Computed values

When triclinic Ca<sub>7</sub>La<sub>16</sub>BeSn<sub>8</sub>O<sub>48</sub> [No. 1] is calculated with DFT-HSE06, the average volume per atom is 14.3 Å3/atom. We ran DFT-PBEsol on tetragonal MoGeSb [No. 129] and found that its average volume per atom is 17.9 Å3/atom. We ran r2SCAN+D4 on monoclinic Tb<sub>4</sub>Y<sub>6</sub>Te<sub>15</sub> [No. 12] and found that its average volume per atom is 35.0 Å3/atom. When tetragonal NdMnTi<sub>2</sub>O<sub>6</sub> [No. 137] is calculated with DFT-r2SCAN, the average volume per atom is 11.2 Å3/atom. We ran DFT-HSE06 on rhombohedral SrBON [No. 161] and found that its average volume per atom is 12.9 Å3/atom. In the lab, SrBON (P21/c) shows a volume of 12.76 Å³/atom (diffraction). When trigonal Hg<sub>4</sub>Cd<sub>30</sub>Te [No. 143] is calculated with r2SCAN+rVV10, the average volume per atom is 22.6 Å3/atom. When tetragonal TiNbN<sub>2</sub> [No. 141] is calculated with DFT-r2SCAN, the average volume per atom is 10.1 Å3/atom. We ran DFT-r2SCAN on Sr2LaIr8Ge6Si2Bi [P4/mmm] and found that its average volume per atom is 18.4 Å3/atom. We ran r2SCAN+rVV10 on hexagonal Bi<sub>2</sub>Se<sub>3</sub> (bismuth(III) selenide) [No. 186] and found that its average volume per atom is 29.3 Å3/atom. Measurements on Bi2Se3 (R-3m) find a volume of 28.38 Å³/atom (diffraction). We ran DFT-r2SCAN on monoclinic TlTa<sub>12</sub>S<sub>8</sub> [No. 5] and found that its average volume per atom is 20.8 Å3/atom. We ran DFT-r2SCAN on tetragonal YHfAu<sub>6</sub> [No. 99] and found that its average volume per atom is 19.1 Å3/atom. When cubic AgTe [No. 216] is calculated with DFT-r2SCAN, the average volume per atom is 30.9 Å3/atom. Experimentally, AgTe (Pnma) has a volume of 25.74 Å³/atom (diffraction).